Within r2SCAN+D3(BJ), orthorhombic LaYAl2O6 (space group Imm2) is found to have an effective mass of electrons of 0.78 m_e.
InBP2 (space group P-6m2) (on the lattice of GaBP2) was studied in r2SCAN, where its mean density of states in a window of roughly ±0.2 eV centred on EF equals 0.090 states/eV per atom.
Within PBEsol, trigonal Sc5InN6 (space group P-3m1) is found to have a lowest optical phonon frequency at Γ (imaginary shown as negative) of 91.49 cm-1.
tetragonal Cs2SbNbO6 (space group P4/mmm) was studied in MACE-MPA-0 (machine-learned potential), where its atomic volume equals 14.6 Å³/atom.
cubic Na4Br3Cl (space group Pm-3m) ((001) biaxial strain, ε = -1%) was studied in SCAN, where its atomic volume equals 24.1 Å³/atom.
sinoite (disilicon dinitride oxide) ((001) biaxial strain, ε = +2%) was studied in PBE+D3(BJ), where its atomic volume equals 12.2 Å³/atom. As measured, unstrained Si2N2O (Cmc21) has a volume of 11.70 Å³/atom (diffraction).
orthorhombic EuCrC3 (space group Pmma) was studied in PBE+U, where its total magnetic moment per atom equals 1.39 μB/atom.
FeB-type hafnium monosilicide ((100) biaxial strain, ε = +2.4%) was studied in PET-OMat-S (machine-learned potential), where its atomic volume equals 17.7 Å³/atom. In experiments on unstrained HfSi (Pnma), the volume is 16.97 Å³/atom (diffraction).
trigonal Mg2Hg4S3Te3 (space group P3m1) was studied in PET-OMat-S (machine-learned potential) (remark: without LO-TO splitting), where its highest Γ-point phonon frequency equals 263 cm-1.
Within PBEsol, MgZnO2 (space group P3m1) is found to have a cell parameter a of 3.265 Å, a unit cell dimension c of 5.124 Å, a density ρ of 4.271 g/cm3 and a mean nearest-neighbour distance of 1.971 Å.
Within PBE, InGa2AlSb4 (space group R3m) is found to have a ΔHf of -0.13 eV per atom.
WZ gallium monoarsenide was studied in WC, where its atomic volume equals 23.2 Å³/atom. Measurements on GaAs (F-43m) find a volume of 22.59 Å³/atom (diffraction).
monoclinic Pb2Bi2O5 (space group P21/c) was studied in WC, where its hole effective mass (harmonic mean over directions) equals 1.171 m_e.
D022 titanium trialuminide (space group I4/mmm) (4.5 GPa) was studied in PET-OMAD-S (machine-learned potential) (remark: without LO-TO splitting), where its highest Γ-point phonon frequency equals 358 cm-1.
orthorhombic caustic soda was studied in PBE+D3(BJ)-ATM, where its effective mass of electrons equals 0.48 m_e.
Within SevenNet-0 (machine-learned potential), tetragonal tungstic oxide (space group P4/nmm) is found to have an energy relative to the P-421m phase of 0.04 meV atom⁻¹.
Within CHGNet 0.3.0 (machine-learned potential), ZrWO5 (space group I4mm) (remark: without LO-TO splitting) is found to have a highest Γ-point phonon frequency of 967 cm-1.
Within rSCAN, cubic LiMg2Pd (space group Fm-3m) is found to have a mean density of states in a window of roughly ±0.2 eV centred on EF of 0.376 states/eV per atom and a Fermi velocity averaged over the Fermi surface of 8.865 10⁵ m/s.
Within PBE, W2PtNi (space group Pmmm) (+1.5% biaxial strain in the (001) plane) is found to have a cell parameter a of 2.742 Å, a b of 4.054 Å, a unit cell dimension c of 5.362 Å, a density ρ of 17.31 g/cm3, a mean nearest-neighbour distance of 2.615 Å and a smallest first-neighbour distance of nickel of 2.681 Å.
tetragonal Ge5SiN8 (space group I-4) was studied in LDA (remark: doubtful), where its hole effective mass (harmonic mean over directions) equals 1.442 m_e.
tetragonal MgGeO2 (space group P4/nmm) was studied in HSE06, where its theoretical lowest direct bandgap equals 2.244 eV.
Within LDA, GaSe (space group P63/mmc) (+3% biaxial strain in the (11-20) plane) is found to have an atomic volume of 20.5 Å³/atom. Measurements on unstrained GaSe (P-6m2) find a volume of 24.14 Å³/atom (diffraction).
Within MACE-MPA-0 (machine-learned potential), trigonal CaCd2ZnO4 (space group P3m1) is found to have a ΔHf of -1.67 eV per atom.
A freestanding sheet of Sb4Se3Te3 (+3% equibiaxial in-plane strain) was studied in PBE+D3(BJ), where its hole effective mass (harmonic mean over directions) equals 0.990 m_e, its strain energy equals 13.78 meV atom⁻¹ and its average in-plane stress (tensile positive) equals 2.339 N/m.